GFN1-xTB (tight binding) run on 2H-Si finished: computed Eg = 0.47 eV; vs lab value: band gap 1.2 eV (4-layer polytype, optical transmission)
DFT-PBE run on GaSbTe3, sheet (remark: doubtful) finished: work function = 4.79 eV
DFT (LDA) run on Ge2Mn2O5 (#164) finished: net magnetization = 0.63 μ_B/atom
GW (G0W0 from PBE) run on rock-salt NaF (#225), at 2 GPa finished: computed Eg = 11.15 eV; vs lab value: NaF (NaCl structure, Fm-3m) at ambient pressure: band gap 11.6 eV
DFT-PBEsol run on Al4P2AsSb (#25), -2% isotropic strain within the (010) plane finished: longest Al bond length in the first coordination shell = 2.607 Å, strain perpendicular to the (010) plane = 1.416 %
DFT (LDA) run on AgAlO2 (#160), at 3 GPa finished: electron effective mass m* = 0.36 m0
RPBE run on Fe2Co3Pd3 (#115) finished: net magnetization = 1.51 μ_B/atom
SevenNet-0 (machine-learned potential) run on ordered TaGe0.5Si1.5 (#5) finished: bulk elastic modulus = 161 GPa